## Mn₃Sn (#194)
DFT-PBE results
atomic volume: 13.9 Å^3/atom
measured: volume = 15.77 Å³/atom (diffraction)

## cubic CsPbBr₃ (#221)
PET-OMat-S+D3(BJ) (machine-learned potential) results
atomic volume: 41.6 Å^3/atom
measured: volume = 40.45 Å³/atom (diffraction)

## perovskite CaMnO₃ (#62)
MACE-MPA-0 (machine-learned potential) results
remark: not the ground state
atomic volume: 10.9 Å^3/atom

## TiSiC2 (P63mc)
DFT-PBE results
atomic volume: 11.8 Å^3/atom